Simulation summary

When the ScInO (10-11) surface (R-3m) (11.8 Å thick film) is calculated with DFT-r2SCAN (remark: doubtful), the density of states within about 0.2 eV of the Fermi level is 0.248 states/eV per atom.
When a neutral selenium-on-tellurium antisite in Hf3S2SeTe3 (P31m) (27-atom host supercell, chemical potentials taken from the elemental phases) is calculated with PET-OMAD-S+D3(BJ) (machine-learned potential), the formation energy is -0.7 eV.
When potassium azide (R-3m) is calculated with DFT-PBEsol, the volume is 20 Å³/atom. Experiment gives KN3 (I4/mcm) a volume of 16.62 Å³/atom (diffraction).
When V4SeS3 (Pm) is calculated with DFT-r2SCAN, the reflectance at 589 nm is 51.23 %, the refractive index at 589 nm is 3.258, the refractive index at 193 nm is 2.319 and the extinction coefficient at 193 nm is 2.088.
We ran DFT-r2SCAN on niobium-site vanadium (site 2 of 2) in Ta2Nb3CN4 (P-6m2) (1 of 12 replaced) and found that its substitution energy is 0.5 eV.
We ran AM05 on purple plague (AuAl2) (Fm-3m) and found that its density of states within about 0.4 eV of the Fermi level is 0.299 states/eV per atom.
We ran DFT-r2SCAN on iron-site chromium in FePt3 (P4/mmm) (1 of 8 replaced) (remark: doubtful: it includes the strain energy of another functional's geometry) and found that its substitution energy is -0.1 eV.
We ran DFT-HSE06 on the In4AlSb5 (1 0 0) surface (I-4m2) (6.9 Å thick film) and found that its calculated band gap is 0.6 eV.